r²SCAN run on MgYAg (P31m) finished: mean density of states in a window of roughly ±0.4 eV centred on EF = 0.798 states/eV per atom
LDA run on Sn₂Si₄C₅Ge (No. 8) finished: mean density of states in a window of roughly ±0.4 eV centred on EF = 0.079 states/eV per atom
PBE run on IrPd2NiGe2 (P21/m) (remark: doubtful) finished: mean density of states in a window of roughly ±0.4 eV centred on EF = 0.396 states/eV per atom
PBEsol run on ZrP₂ (zirconium diphosphide) (No. 62) finished: mean density of states in a window of roughly ±0.4 eV centred on EF = 0.186 states/eV per atom
PBE run on TiMoAl₆ (No. 123), under -1.2% of biaxial strain in the (001) plane finished: mean density of states in a window of roughly ±0.4 eV centred on EF = 0.333 states/eV per atom
LAK run on Pd₂Si (dipalladium silicide) (No. 189), Ga_Si center (site 2 of 2), 11.1% Ga finished: mean density of states in a window of roughly ±0.4 eV centred on EF = 0.244 states/eV per atom
PBEsol run on Ti3CrN4 (P4/mmm), neutral Cr vacancy, 32-atom cell finished: mean density of states in a window of roughly ±0.4 eV centred on EF = 0.388 states/eV per atom, spin polarization ratio near the Fermi energy = 10.41 %, total spin magnetic moment of the cell = 2.21 μB, maximum local spin moment = 1.916 μB
PBE+D3(BJ) run on HfTaSe₃Te (No. 6), Y_Hf center (next to 6 Se), 25% Y (remark: doubtful) finished: mean density of states in a window of roughly ±0.4 eV centred on EF = 0.369 states/eV per atom
r²SCAN run on Ti₅C₂N₃ (No. 12), P_C center, 1 in 6 finished: mean density of states in a window of roughly ±0.4 eV centred on EF = 0.342 states/eV per atom
PBEsol run on AlSb (aluminium antimonide), Al_Sb× center in a sheet, 36-atom cell finished: mean density of states in a window of roughly ±0.4 eV centred on EF = 0.497 states/eV per atom
r²SCAN run on Si₂CGe (No. 160) finished: mean density of states in a window of roughly ±0.4 eV centred on EF = 0.163 states/eV per atom
PBEsol run on Li2La2In11Ga (Fmm2) finished: mean density of states in a window of roughly ±0.4 eV centred on EF = 0.458 states/eV per atom, mixing energy relative to LiLaIn₆ and LiLaGa₆ in the P4/mmm structure = 8.284 meV per atom
r²SCAN run on W (wolfram), Nb_W center, 12.5% Nb finished: mean density of states in a window of roughly ±0.4 eV centred on EF = 0.388 states/eV per atom
LDA run on Ta₃W₂Cr₃N₄ (No. 99) finished: mean density of states in a window of roughly ±0.4 eV centred on EF = 0.392 states/eV per atom
PBEsol run on Hg2STe (R3m) finished: mean density of states in a window of roughly ±0.4 eV centred on EF = 0.095 states/eV per atom
LDA run on Si₅C (No. 187), Sn_Si center (site 3 of 5), 1 in 30 finished: mean density of states in a window of roughly ±0.4 eV centred on EF = 0.161 states/eV per atom
rev-vdW-DF2 run on PdNi3Ge2Si2 (Pm) finished: mean density of states in a window of roughly ±0.4 eV centred on EF = 0.300 states/eV per atom
SCAN run on Ru₂CoNiAl₄ (No. 166) finished: mean density of states in a window of roughly ±0.4 eV centred on EF = 0.220 states/eV per atom
PBE+D3(BJ) run on Zr2S3Te (P3m1), neutral S vacancy (site 1 of 3), 24-atom cell finished: mean density of states in a window of roughly ±0.4 eV centred on EF = 0.454 states/eV per atom
LDA run on Co (cobalt metal) (No. 225) finished: mean density of states in a window of roughly ±0.4 eV centred on EF = 1.227 states/eV per atom, spin polarization ratio near the Fermi energy = -52.40 %, maximum local spin moment = 1.635 μB; vs experiment: Co (cubic close-packed (fcc), nanocrystalline, Fm-3m): ordered moment 1.8 μB (film, 21.6 nm, for Co, 300 K, SQUID magnetometry)
r²SCAN run on Ge2BiGaTe5 (P3m1) finished: mean density of states in a window of roughly ±0.4 eV centred on EF = 0.310 states/eV per atom
r²SCAN run on TiNbCN (No. 160), Nb_Ti× center, 28-atom cell finished: mean density of states in a window of roughly ±0.4 eV centred on EF = 0.329 states/eV per atom
LDA run on CoNiGeSi (Pmm2), Cu substituting for Ni, 25% Cu (remark: doubtful: the average over energy may be far from the value at the Fermi level itself, and can even change the other way) finished: mean density of states in a window of roughly ±0.4 eV centred on EF = 0.493 states/eV per atom
revPBE run on Ga4AsBi3 (Amm2) finished: mean density of states in a window of roughly ±0.4 eV centred on EF = 0.142 states/eV per atom
LDA run on NaLiGaH₂ (No. 107), Zn_Ga center, 1 in 5 finished: mean density of states in a window of roughly ±0.4 eV centred on EF = 0.117 states/eV per atom
PBE run on TaTiGeSi₃ (No. 5) (remark: doubtful: the average over energy may be far from the value at the Fermi level itself, and can even change the other way) finished: mean density of states in a window of roughly ±0.4 eV centred on EF = 0.303 states/eV per atom
r2SCAN+rVV10+SOC run on WC-type molybdenum monocarbide, V_Mo× center, 36-atom cell finished: mean density of states in a window of roughly ±0.4 eV centred on EF = 0.280 states/eV per atom
PW91 run on WIrO₄ (No. 113) finished: mean density of states in a window of roughly ±0.4 eV centred on EF = 0.454 states/eV per atom
LDA run on WTi₃Si₄ (No. 25), Si_W× center, 32-atom cell finished: mean density of states in a window of roughly ±0.4 eV centred on EF = 0.552 states/eV per atom
PBE+D3(BJ) run on TaMoS3Se (P3m1) finished: mean density of states in a window of roughly ±0.4 eV centred on EF = 0.344 states/eV per atom
PBEsol run on orthorhombic nickel monosilicide (No. 62) finished: mean density of states in a window of roughly ±0.4 eV centred on EF = 0.267 states/eV per atom
LDA run on Ta2Mo2CN3 (P3m1), neutral Mo vacancy (site 1 of 2), 32-atom cell finished: mean density of states in a window of roughly ±0.4 eV centred on EF = 0.408 states/eV per atom